Simulation summary

According to HSE06, InAlO3 [P63/mmc, hexagonal] has a calculated lowest direct bandgap of 4.351 eV.
At the PBEsol level, Y3ZnCd2In6 [C2/m, monoclinic] shows a bulk modulus B of 68 GPa.
According to SevenNet-l3i5 (machine-learned potential), In3Al3As2Sb4 [P3m1] has a V/N of 31 Å3/atom.
At the r2SCAN level, PoTe3Se8 [C2, monoclinic] (remark: doubtful: it includes the strain energy of another functional's geometry) shows an enthalpy of mixing ΔH_mix from the C2 end members TeSe2 and PoSe2 of 4.264 meV per atom.
According to HSE06, Ca2Cu2SbAs [P-6m2] (remark: doubtful) has a calculated lowest direct bandgap of 0.570 eV.
At the LDA level, ordered NbGe0.75Sn0.25 [Pm, monoclinic] shows a density of electronic states g(E) within roughly 0.2 eV on either side of the Fermi level of 0.639 states/eV per atom.
According to PBEsol, Mg2AlNbO6 [R3, rhombohedral] has a calculated bandgap of 3.7 eV.
At the r2SCAN level, MoPt2 [Immm] (+0.8% biaxial strain in the (100) plane) (remark: without LO-TO splitting) shows a highest Γ-point phonon frequency of 173 1/cm.
At the r2SCAN level, η-Ti3N2 (at 4.5 gigapascals) shows a frequency of the lowest Γ-point optical mode (negative values denote imaginary frequencies) of 159.1 1/cm.
At the r2SCAN level, Cu2GaAlTe4 [I-4] shows a frequency of the lowest Γ-point optical mode (negative values denote imaginary frequencies) of 60.60 1/cm.
According to PBEsol, cobalt(II) sulfide (CoS) [P63/mmc, hexagonal] (lattice parameters set to TaS values) has a density of electronic states g(E) within roughly 0.2 eV on either side of the Fermi level of 2.007 states/eV per atom, a Fermi velocity averaged over the Fermi surface of 1.668 10⁵ m/s, a spin polarization ratio near the Fermi energy of -50.97 % and a maximum local spin moment of 1.328 μ_B.
At the MACE-MPA-0 (machine-learned potential) level, LaSn2Ge2 [P-3m1] shows a V/N of 27 Å3/atom.
At the BEEF-vdW level, ordered Ga0.2Al0.8P [I-4, tetragonal] (biaxially strained by +1.6% in the (001) plane) shows a V/N of 21 Å3/atom.
According to PBEsol, MnFePd [I4mm, tetragonal] (remark: not the ground state; doubtful: the cells may be in different spin or electronic states, so their differences needn't come from the stated change; without LO-TO splitting) has a highest Γ-point phonon frequency of 277 1/cm.
According to TM, Al2BAs3 [Imm2] (+1% biaxial strain in the (100) plane) has a calculated bandgap of 0.7 eV.
According to PBEsol, Cd2SO [Cm, monoclinic] has a bulk modulus B of 49 GPa.
According to HSE06, BaSr4N2O2 [C2/m] has a calculated bandgap of 1.4 eV.
According to r2SCAN, RbKAuAs [P21/m, monoclinic] has a V/N of 31 Å3/atom.
According to rSCAN, La2Ni3Ge [R-3m, rhombohedral] has a density of electronic states g(E) within roughly 0.2 eV on either side of the Fermi level of 0.810 states/eV per atom.
At the LDA level, La3SnO [Pm-3m, cubic] (biaxially strained by -0.8% in the (001) plane) shows a V/N of 25 Å3/atom.
According to GFN1-xTB (tight binding), GaAl2BAs4 [Pmm2, orthorhombic] (remark: without LO-TO splitting) has a highest Γ-point phonon frequency of 548 1/cm.
At the r2SCAN level, ordered In0.5Ga0.125Al0.375P [P-4m2, tetragonal] shows a V/N of 23 Å3/atom.
At the HSE06+D3(BJ) level, ordered Zr1.5Ti1.5Te2 [Amm2, orthorhombic] (uniaxial [100] strain of +1%) (remark: doubtful) shows a density of electronic states g(E) within roughly 0.2 eV on either side of the Fermi level of 0.299 states/eV per atom.
According to HSE06+BSE, RbScZnBr6 [P312] has an Eb^exc of the direct-exciton ground state of 1.294 eV, an excitation energy of the lowest-lying bright excitonic state of 2.993 eV and a refractive index at λ = 589 nm from the Bethe–Salpeter equation of 2.025.
At the HSE06 level, Cd2ZnSe3 [Imm2, orthorhombic] shows a calculated lowest direct bandgap of 1.696 eV. In experiments on Cd2ZnSe3 (alloy, P63mc), the band gap is 1.99 eV (295 K, photoluminescence).
At the GFN1-xTB (tight binding) level, ordered WS1.5Te0.25Se0.25 [Cm, monoclinic] (remark: doubtful: it relaxed to a cell whose proportions differ from the given one's by over 8%) shows a bulk modulus B of 77 GPa.
According to MACE-MPA-0 (machine-learned potential), Ag3Bi [Pmmn, orthorhombic] has a ΔHf of 0.0 eV atom⁻¹.
At the LDA level, Mg2NiO3 [Immm, orthorhombic] (uniaxial [100] strain of -1.5%) shows a V/N of 9 Å3/atom.
According to BEEF-vdW, AgZn2InO4 [I-42m, tetragonal] (uniaxial [110] strain of -3%) (remark: without LO-TO splitting) has a highest Γ-point phonon frequency of 534 1/cm.
At the PET-MAD-S 1.6 (machine-learned potential) level, Ca2PtSe [P4/mmm, tetragonal] shows a V/N of 25 Å3/atom.
According to PET-MAD-S 1.6 (machine-learned potential), TaTiWSi6 [Fmm2] has a ΔHf of -0.4 eV atom⁻¹.
At the LDA level, La2AsTe [R-3m, rhombohedral] shows a ΔHf of -1.7 eV atom⁻¹.